Task: estimate the mBJ result for monoclinic AlScGa₂As₄ in Pm (superlattice with 1/1 periodicity) (remark: doubtful).
Answer: hole conductivity effective mass (directional harmonic mean) 0.437 mₑ

Q: What does LDA give for aluminum arsenide (AlAs)?
A: The volume per atom is 23 Å3/atom.
As measured, AlAs (F-43m) has a volume of 22.67 Å³/atom (diffraction).

Task: estimate the r2SCAN+D3(BJ) result for hexagonal ordered TiMo₀.₅W₀.₅Se₄ in P6̄m2 (superlattice with 1/1 periodicity).
Answer: E_form -0.9 eV per atom

Q: What does SevenNet-l3i5 (machine-learned potential) give for trigonal Hg₂PbCdSe₄ in P3m1 (superlattice with 1/1 periodicity)?
A: The E_form is -0.4 eV per atom.

Q: What does PBEsol give for Hf2PtGa in Pmmm?
A: The E_form is -0.7 eV per atom.

Task: estimate the r2SCAN result for AgCu3Ni2AlSn in Pmm2 (1 + 1 superlattice).
Answer: average bond length from Al to its 12 closest atoms 2.660 Å

Task: estimate the LDA+U result for tetragonal lead titanium oxide in P4mm.
Answer: hole conductivity effective mass (directional harmonic mean) 0.582 mₑ

Task: estimate the HSE06@PBE result for an atomically thin sheet of hafnium disulphide (HfS₂) (two monolayers in the same orientation, sulfur above hafnium).
Answer: valence band maximum below the vacuum level 6.9 eV

Q: What does PBE+D3(BJ) give for an atomically thin sheet of NbOS (180°-twisted bilayer with O in the hollow position) (remark: doubtful)?
A: The electron work function is 6.0 eV.

Task: estimate the non-SCC DFTB+LJ (tight binding) result for a sheet of MoS2 (two layers, parallel, S over Mo).
Answer: calculated band gap Eg 2.0 eV

Task: estimate the LDA (VWN) result for a sheet of In2Te3 (two layers, parallel, Te over a deeper Te).
Answer: calculated band gap Eg 0.0 eV

Q: What does PET-OMat-S (machine-learned potential) give for monoclinic ordered PbSnSTe₀.₅Se₀.₅ in Pm (superlattice with 3/3 periodicity)?
A: The E_form is -0.4 eV per atom.